Computed values

* Co3Cu2 (space group C2/m, No. 12): MEAM (force field) atomic volume 11.6 A^3/atom
* WMoSe4 (space group Pmma, No. 51), two-dimensional crystal, 2 layers: HSE06@PBE theoretical band gap Eg 1.63 eV [experiment: Mo0.5W0.5Se2 (monolayer, P63/mmc): optical gap = 1.57 eV (monolayer, 300 K, photoluminescence)]
* CsLaNF (space group R3m, No. 160), (11-20) face, 7.7 Å film: DFT-PBE VBM depth below vacuum 1.96 eV
* WMoO2S2 (space group P-6m2, No. 187), neutral Mo-site vacancy (V_Mo), 24-atom cell, from the pure elements: vdW-DF-C09 (remark: doubtful: it includes the strain energy of another functional's geometry) ΔEf 4.85 eV
* Ga5InN6 (space group P3m1, No. 156), Pb on the Ga site (Pb_Ga) (site 1 of 5), 1 in 15: DFT-HSE06 (remark: doubtful) total spin magnetic moment of the cell 0.500 Bohr magnetons, max. atomic spin moment ms 0.085 Bohr magnetons
* TiMo, (001) film, about 10 Å thick ({211} on the underlying cubic axes), with Hf for the outermost Ti: DFT-PBE average nearest-neighbor distance 2.666 Å, vertical distance between the top and bottom atoms 8.954 Å, substituent–host nearest-neighbor distance in the film 2.670 Å
* sodium iodide (NaI) (space group Fm-3m, No. 225): DFT-HSE06 theoretical band gap Eg 4.77 eV [experiment: band gap = 5.86 eV]
* 2H-LiNbS2 (space group P63/mmc), neutral Nb vacancy, 32-atom cell: DFT-PBE (remark: doubtful) total spin magnetic moment of the cell 0.001 Bohr magnetons, max. atomic spin moment ms 0.000 Bohr magnetons